Computed values

tetradymite-type Sb2SeTe2 by HSE06+D3(BJ) (remark: doubtful: the gap is so narrow that the bands may be crossed or inverted) => computed direct band gap 0.057 eV [expt.: band gap 0.34 eV (296 K, optical transmission)]
orthorhombic O3PtSr (Imma), ε_biax = -1% in the (100) plane by DFT (r2SCAN) => energy relative to the unstrained structure 2.610 meV per atom, mean in-plane stress (negative in compression) -3.378 GPa
cubic Ba2LaO6Sb (Fm-3m) by OFR2 => atomic volume 16.1 Å³/atom
Mg2SnS3O (Cm) by vdW-DF-cx => computed direct band gap 0.289 eV
rhombohedral CGaOY (R-3m), -1.5% [1-100] uniaxial strain by DFT-PBEsol => lowest optical phonon frequency at Γ (imaginary shown as negative) 87.50 cm⁻¹, ε_∞ (isotropic average) 8.312, static refractive index n(0) averaged over directions 2.883
cubic ordered Al0.25Ga0.75N (P-43m) by hybrid DFT (HSE06) => computed E_g 3.64 eV [expt.: Al0.25Ga0.75N (alloy, amorphous): optical gap 4.1 eV (film, from transmission cutoff near 300 nm, UV-visible transmission)]
A15 Nb3Sn by PBEsol+DMFT => largest paramagnetic-state d-shell local moment at long times 0.180 μ_B, maximum short-time (τ = 0) d-shell moment 1.746 μ_B, quasiparticle mass enhancement 1/Z 1.136
trigonal At3KRb2 (P-3m1) by r²SCAN+SOC => atomic volume 52.6 Å³/atom
hexagonal CuLa2Si3 (P-6m2), lattice parameters set to La2AgSi3 values by DFT (r2SCAN) => bulk resistivity at room temperature 42.5 uOhm cm
monoclinic CdHgTe4Zn2 (Cm) by DFT (LDA) => effective mass of electrons 0.04 mₑ
rhombohedral HgMg2S4Zn (R3m) by DFT-PBEsol => θ_D^el 256.0 K
tetragonal GaI4LiNa2 (I4/mmm) by hybrid DFT (HSE06) => computed direct band gap 2.666 eV
A15 Nb3Ge (Pm-3n) by HISS+SOC => density of electronic states g(E) within roughly 0.2 eV on either side of the Fermi level 1.043 states/eV per atom
GeSi2 (I-4m2), -2% biaxial strain in the (001) plane by PET-MAD-S 1.6 (machine-learned potential) => energy relative to the unstrained structure 7.567 meV per atom, mean in-plane stress (negative in compression) -2.971 GPa
Mo, ε_biax = -1.6% in the (110) plane by DFT (r2SCAN) => electron-phonon interaction constant lambda 0.416, mean free path of electrons at 300 K 13.62 nm [expt.: unstrained Mo (bcc, Im-3m): electron–phonon coupling constant 0.41 (by McMillan's formula, from McMillan equation with mu* = 0.13)]
tetragonal Pt2RuZn (P4/mmm) by optB88-vdW (remark: without LO-TO splitting) => top zone-centre optical mode 211 cm⁻¹